Calculated properties

formula & symmetry & system & theory & theoretical band gap [eV] & measured \\
\hline
MgCdSSe & No. 26 & - & HSE06 & 2.82 & - \\
BaAu3Si & R3m & - & HSE06 & 0.00 & - \\
CuTa2O6 & Imm2 & - & HSE06 & 3.15 & CuTa2O6 (phase not stated): band gap 2.4 eV (approximate) \\
ZnSnO3 & Pnc2 & (010) surface, 15.6 Å film & HISS & 3.41 & bulk ZnSnO3 (R-3): optical gap 3.7 eV (at an unstated temperature, by optical absorption) \\
IrGaGe2 & No. 63 & - & HSE06 & 0.00 & - \\
Ta2W2VC5(110) & No. 139 & film thickness 4.4 Å & HISS & 0.00 & - \\
RuNi4Al5 & C2/m & (100) surface, 11.8 Å film & HSE06 & 0.00 & - \\
NaCd2InS4 & No. 8 & - & DD-r2SCANH & 2.81 & - \\